DFT results

Cd<sub>4</sub>ZnO<sub>5</sub> (cadmium zinc oxide) in I4/mmm, no. 139 by DFT (LDA) -> formation energy -1.18 eV atom⁻¹
α-germanium(II) telluride by DFT-PBE -> mean atomic volume 28.1 Å³ per atom [experiment: GeTe (Fm-3m): volume 27.16 Å³/atom (diffraction)]
InGa<sub>3</sub>Se<sub>2</sub>S<sub>2</sub> in P3m1, no. 156, at 4 GPa by PBE+D3(BJ) -> a 3.670 Å, c 15.18 Å, mass per unit volume 5.123 g/cm3, average distance from each atom to its closest neighbor 2.427 Å, min. Se–1NN distance 2.437 Å, longest Se bond length in the first coordination shell 2.440 Å
MgCu<sub>2</sub> intermetallic in I4/mmm, no. 139 by r²SCAN+rVV10 -> DOS within ~0.2 eV of E<sub>F</sub> 0.300 states/eV per atom, average v<sub>F</sub> 10.97 10⁵ m/s
MoCrS<sub>4</sub> (molybdenum chromium sulfide) in P-6m2, no. 187, (0001) biaxial strain, ε = -1.2% by HSEsol -> calculated direct gap E<sub>g</sub>,dir 1.205 eV
HfTiV<sub>2</sub>O<sub>8</sub> (hafnium titanium vanadium oxide) in C222, no. 21, (010) biaxial strain, ε = -1% by DFT-PBEsol -> longest Hf bond length in the first coordination shell 2.116 Å, strain perpendicular to the (010) plane 1.594 %
Sn<sub>3</sub>ZnO<sub>4</sub> (tin zinc oxide), sheet, in-plane ε<sub>xx</sub> = ε<sub>yy</sub> = +4.5% by DFT-PBEsol -> electron effective mass 0.51 mₑ
Zn<sub>7</sub>S<sub>4</sub>Se<sub>3</sub> in R3m, no. 160, (0001) biaxial strain, ε = -0.75% by Stillinger-Weber (force field) -> strain energy 1.005 meV per atom, mean in-plane stress σ<sub>∥</sub> (positive = tensile) -1.026 GPa
rock-salt PbSe in Fm-3m by DFT-PBE -> calculated direct gap E<sub>g</sub>,dir 0.436 eV [experiment: smallest direct gap 0.29 eV (rocksalt, 300 K)]
NbTaAl6 in P4/mmm, at 16 GPa by DFT-PBEsol -> DOS within ~0.2 eV of E<sub>F</sub> 0.135 states/eV per atom
CdZn<sub>3</sub>Se<sub>2</sub>Te<sub>2</sub> in Pm, no. 6, (001) biaxial strain, ε = +2.4% by DFT-PBEsol -> calculated direct gap E<sub>g</sub>,dir 0.585 eV
TiMoRu2 in P4/mmm by DFT-PBE -> formation energy -0.26 eV atom⁻¹